Simulation summary

At the DFT (LDA) level, YSn3 in Fm-3m (at 3 GPa) shows a density of electronic states g(E) within roughly 0.2 eV on either side of the Fermi level of 0.708 states/eV per atom. At the r²SCAN+rVV10 level, CuMnSb in F-43m (remark: not the ground state) shows a density of electronic states g(E) within roughly 0.2 eV on either side of the Fermi level of 0.323 states/eV per atom, an average Fermi velocity of 6.430 10⁵ m/s, an electron spin polarization in an energy window around EF of 1.32 % and a maximum atom-resolved spin moment of 4.268 μ_B. In the lab, CuMnSb (F-43m) shows an ordered moment of 3.8 μB (single crystal, for Mn, single-crystal neutron diffraction at low temperature).